DFT results

| Compound | Symmetry | System | Functional | Result | experimental value |
|---|---|---|---|---|---|
| tetrataenite (NiFe) | - | - | DFT (PBEsol) | V/N 10.8 Å3/atom | volume = 11.49 Å³/atom (diffraction) |
| ZrTiSi2 (zirconium titanium silicide) | Pmn21 | (100) facet, film thickness 3.7 Å | DFT (PBEsol) | vacuum work function 4.09 eV | - |
| LaPdGa3 | I-4m2 | neutral Pd vacancy, 25-atom cell, from the pure elements | MACE-MPA-0 (machine-learned potential) | energy of formation 1.66 eV | - |
| AlInBPAs2 | C2221 | - | DFT (PBE) | V/N 20.9 Å3/atom | - |